DFT results

Crystal & Space group & System & Functional & Result & lab value \\
\hline
Sr$_2$OI$_2$ & Ibam & +1% (100) biaxial strain & DFT-r2SCAN & mean atomic volume 32 Å³/atom & unstrained Sr2OI2 (Ibam): volume 31.09 Å³/atom (173 K, diffraction) \\
Al4NP2As & P-4m2 & - & PET-OMat-S (machine-learned potential) & B$_0$ 91 GPa & - \\